| Crystal | Symmetry | Case | Method | Remark | Result | experiment |
|---|---|---|---|---|---|---|
| Hg6SSe2Te3 | P3m1 | - | Stillinger-Weber (force field) | - | shear modulus (Hill average) 16.25 GPa; Young's modulus (Hill average) 43.81 GPa; elastic constant C11 70.95 GPa; elastic constant C12 37.40 GPa; elastic constant C13 34.97 GPa; elastic constant C33 75.77 GPa | - |
| 4H-elemental silver | P6$_3$/mmc | - | EAM (force field) | - | shear modulus (Hill average) 29.77 GPa; Young's modulus (Hill average) 81.54 GPa; elastic constant C11 150.6 GPa; elastic constant C12 92.61 GPa; elastic constant C13 70.54 GPa; elastic constant C33 168.3 GPa | Ag (Fm-3m): shear modulus = 30.3 GPa (293 K, isotropic aggregate); Ag (fcc, Fm-3m): Young's modulus = 75.8 GPa |
| orthorhombic Ta$_3$Nb$_3$Al$_4$ | Amm2 | - | MACE-MPA-0 (machine-learned potential) | - | shear modulus (Hill average) 97.32 GPa; Young's modulus (Hill average) 251.8 GPa; Poisson's ratio (Hill average) 0.294; longitudinal speed of sound in a polycrystal 6.077 km/s; transverse speed of sound in a polycrystal 3.283 km/s; elastic Debye temperature 423.5 K | - |
| monoclinic Cu$_2$InAlO$_4$ | C2/m | - | SevenNet-0+D3(BJ) (machine-learned potential) | - | shear modulus (Hill average) 45.63 GPa; Young's modulus (Hill average) 124.0 GPa; Poisson's ratio (Hill average) 0.359; longitudinal speed of sound in a polycrystal 5.988 km/s; transverse speed of sound in a polycrystal 2.812 km/s; elastic Debye temperature 411.9 K | - |
| tetragonal LaZnSbO | P4/nmm | - | PBE | - | shear modulus (Hill average) 21.05 GPa; Young's modulus (Hill average) 56.45 GPa; elastic constant C11 127.4 GPa; elastic constant C12 38.13 GPa; elastic constant C13 36.15 GPa; elastic constant C33 74.46 GPa | - |
| GaAlNP | P3m1 | - | PET-OMat-S (machine-learned potential) | - | shear modulus (Hill average) 54.20 GPa; Young's modulus (Hill average) 137.4 GPa; elastic constant C11 165.8 GPa; elastic constant C12 55.28 GPa; elastic constant C13 53.69 GPa; elastic constant C33 242.3 GPa | - |
| Fe7Co | C2/m | - | EAM (force field) | - | shear modulus (Hill average) 78.15 GPa; Young's modulus (Hill average) 204.1 GPa; Poisson's ratio (Hill average) 0.306; longitudinal speed of sound in a polycrystal 5.902 km/s; transverse speed of sound in a polycrystal 3.122 km/s; elastic Debye temperature 458.4 K | - |
| rhombohedral Ga$_2$O$_3$ (gallia) | R-3 | on the lattice of Al2O3 | SevenNet-0 (machine-learned potential) | - | shear modulus (Hill average) 100.5 GPa; Young's modulus (Hill average) 270.3 GPa; elastic constant C11 506.1 GPa; elastic constant C12 273.5 GPa; elastic constant C13 188.4 GPa; elastic constant C33 361.4 GPa | unstrained Ga2O3 (C2/m): shear modulus = 79.9 GPa (single crystal, resonant ultrasound spectroscopy); unstrained Ga2O3 (β, C2/m): Young's modulus = 228 GPa (Voigt average from measured single-crystal stiffnesses) |
| TaZr2C2N | P3m1 | - | PET-OMAD-S (machine-learned potential) | - | shear modulus (Hill average) 151.3 GPa; Young's modulus (Hill average) 376.1 GPa; elastic constant C11 440.1 GPa; elastic constant C12 131.8 GPa; elastic constant C13 163.1 GPa; elastic constant C33 396.0 GPa | - |
| cubic LaB$_6$ (lanthanum hexaboride) | Pm-3m | - | PET-MAD-S 1.6 (machine-learned potential) | - | shear modulus (Hill average) 90.97 GPa; Young's modulus (Hill average) 220.1 GPa; elastic constant C11 297.0 GPa; elastic constant C12 40.93 GPa; elastic constant C44 72.17 GPa; Poisson's ratio (Hill average) 0.210 | Young's modulus = 400 GPa, C11 = 453 GPa, C12 = 18 GPa (single crystal, 200 K, ultrasonic), C44 = 84 GPa (single crystal, 200 K, ultrasonic), Poisson's ratio = 0.2 |
| tetragonal Mg$_2$ZnN$_2$ | I4/mmm | - | PET-OMat-S (machine-learned potential) | - | shear modulus (Hill average) 59.46 GPa; Young's modulus (Hill average) 150.6 GPa; elastic constant C11 238.6 GPa; elastic constant C12 -0.15 GPa; elastic constant C13 45.86 GPa; elastic constant C33 334.8 GPa | - |
| hexagonal TaNbP$_2$ | P-6m2 | - | PET-OMat-S (machine-learned potential) | - | shear modulus (Hill average) 120.1 GPa; Young's modulus (Hill average) 297.8 GPa; elastic constant C11 275.8 GPa; elastic constant C12 120.8 GPa; elastic constant C13 130.6 GPa; elastic constant C33 436.9 GPa | - |
| Na2KSe3 | Amm2 | - | SevenNet-l3i5 (machine-learned potential) | - | shear modulus (Hill average) 8.88 GPa; Young's modulus (Hill average) 23.37 GPa | - |
| Fe9PtPd2 | P4/mmm | - | MACE-MPA-0 (machine-learned potential) | - | shear modulus (Hill average) 41.88 GPa; Young's modulus (Hill average) 114.8 GPa; elastic constant C11 168.5 GPa; elastic constant C12 136.9 GPa; elastic constant C13 138.6 GPa; elastic constant C33 163.9 GPa | - |
| Cd3MgSe2Te2 | P3m1 | - | SevenNet-l3i5+D3(BJ) (machine-learned potential) | - | shear modulus (Hill average) 11.07 GPa; Young's modulus (Hill average) 30.56 GPa; elastic constant C11 57.71 GPa; elastic constant C12 38.64 GPa; elastic constant C13 30.76 GPa; elastic constant C33 67.38 GPa | - |
| NiMg | Pm-3m | - | PET-MAD-S 1.6 (machine-learned potential) | - | shear modulus (Hill average) 30.84 GPa; Young's modulus (Hill average) 82.68 GPa; elastic constant C11 94.88 GPa; elastic constant C12 82.07 GPa; elastic constant C44 74.88 GPa; Poisson's ratio (Hill average) 0.340 | - |
| monoclinic LaScSi$_2$O$_7$ | C2 | - | PBE | - | shear modulus (Hill average) 55.53 GPa; Young's modulus (Hill average) 146.1 GPa; Poisson's ratio (Hill average) 0.316; longitudinal speed of sound in a polycrystal 7.118 km/s; transverse speed of sound in a polycrystal 3.695 km/s | - |
| trigonal InGaNAs | P3m1 | - | PBE | doubtful | shear modulus (Hill average) 21.44 GPa; Young's modulus (Hill average) 58.19 GPa; elastic constant C11 85.75 GPa; elastic constant C12 49.05 GPa; elastic constant C13 56.68 GPa; elastic constant C33 129.0 GPa | - |
| monoclinic ZnHg$_3$Te$_4$ | Cm | - | Stillinger-Weber (force field) | - | shear modulus (Hill average) 15.86 GPa; Young's modulus (Hill average) 42.57 GPa; Poisson's ratio (Hill average) 0.342; longitudinal speed of sound in a polycrystal 2.957 km/s; transverse speed of sound in a polycrystal 1.447 km/s; elastic Debye temperature 152.0 K | - |
| AuAlPt2F12 | P-1 | - | PET-MAD-S 1.6 (machine-learned potential) | - | shear modulus (Hill average) 15.07 GPa; Young's modulus (Hill average) 39.36 GPa; Poisson's ratio (Hill average) 0.306; longitudinal speed of sound in a polycrystal 2.819 km/s; transverse speed of sound in a polycrystal 1.491 km/s; elastic Debye temperature 211.7 K | - |
| orthorhombic MnFeCoNi | Pmm2 | - | MEAM (force field) | - | shear modulus (Hill average) 68.90 GPa; Young's modulus (Hill average) 184.1 GPa | MnFeCoNi (Fm-3m): shear modulus = 77 GPa (polycrystal) |
| hexagonal V$_4$ZnPbC$_2$ | P-6m2 | - | MACE-MPA-0 (machine-learned potential) | - | shear modulus (Hill average) 67.47 GPa; Young's modulus (Hill average) 177.3 GPa; elastic constant C11 271.5 GPa; elastic constant C12 109.2 GPa; elastic constant C13 111.7 GPa; elastic constant C33 226.5 GPa | - |
| hexagonal InTe (indium(II) telluride) | P-6m2 | - | PET-MAD-S 1.6+D3(BJ) (machine-learned potential) | - | shear modulus (Hill average) 14.11 GPa; Young's modulus (Hill average) 35.75 GPa; elastic constant C11 56.12 GPa; elastic constant C12 19.23 GPa; elastic constant C13 11.83 GPa; elastic constant C33 38.22 GPa | - |
| rhombohedral Ge$_3$Hf$_3$N$_8$ | R-3m | - | PBEsol | - | shear modulus (Hill average) 117.5 GPa; Young's modulus (Hill average) 298.5 GPa; elastic constant C11 388.9 GPa; elastic constant C12 127.0 GPa; elastic constant C13 125.2 GPa; elastic constant C33 417.8 GPa | - |
| zincblende indium(III) arsenide | F-43m | - | GFN1-xTB (tight binding) | - | shear modulus (Hill average) 13.87 GPa; Young's modulus (Hill average) 38.20 GPa; energy relative to the wurtzite structure 3.09 meV/atom | shear modulus = 30.5 GPa (isotropic average), Young's modulus = 76 GPa (polycrystal) |
| cubic strontium magnesium tungstate | - | - | PBE | - | shear modulus (Hill average) 81.70 GPa; Young's modulus (Hill average) 202.7 GPa; elastic constant C11 232.7 GPa; elastic constant C12 79.22 GPa; elastic constant C44 85.18 GPa | - |
| rhombohedral HgZnSeTe | R3m | - | LDA | doubtful | shear modulus (Hill average) 19.66 GPa; Young's modulus (Hill average) 52.82 GPa; elastic constant C11 86.92 GPa; elastic constant C12 43.07 GPa; elastic constant C13 37.46 GPa; elastic constant C33 96.57 GPa | - |
| cubic aluminum trifluoride | - | - | PBEsol | - | shear modulus (Hill average) 79.50 GPa; Young's modulus (Hill average) 198.4 GPa; elastic constant C11 314.5 GPa; elastic constant C12 39.46 GPa; elastic constant C44 54.16 GPa | - |
| trigonal Cd$_3$S$_2$Se | P3m1 | at 3 GPa | PBEsol | - | shear modulus (Hill average) 14.79 GPa; Young's modulus (Hill average) 41.50 GPa; elastic constant C11 97.09 GPa; elastic constant C12 61.23 GPa; elastic constant C13 56.14 GPa | - |
| cubic SnS (tin(II) sulfide) | Fm-3m | on the lattice of PbS | PET-MAD-S 1.6 (machine-learned potential) | - | shear modulus (Hill average) 25.43 GPa; Young's modulus (Hill average) 62.96 GPa; elastic constant C11 90.47 GPa; elastic constant C12 14.88 GPa; elastic constant C44 19.40 GPa; Poisson's ratio (Hill average) 0.238 | unstrained SnS (Pnma): shear modulus = 14.5 GPa (ultrasonic pulse echo), Young's modulus = 39.6 GPa (ultrasonic pulse echo), Poisson's ratio = 0.37 (ultrasonic pulse echo) |
| rhombohedral CaCl$_2$ (calcium dichloride) | R-3m | - | vdW-DF-C09 | - | shear modulus (Hill average) 11.22 GPa; Young's modulus (Hill average) 28.85 GPa; elastic constant C11 50.96 GPa; elastic constant C12 18.24 GPa; elastic constant C13 18.05 GPa | - |
| monoclinic Ba$_2$SiN$_2$Cl$_2$ | C2/m | - | SevenNet-0 (machine-learned potential) | - | shear modulus (Hill average) 10.48 GPa; Young's modulus (Hill average) 27.82 GPa; Poisson's ratio (Hill average) 0.327; longitudinal speed of sound in a polycrystal 3.375 km/s; transverse speed of sound in a polycrystal 1.712 km/s; elastic Debye temperature 191.3 K | - |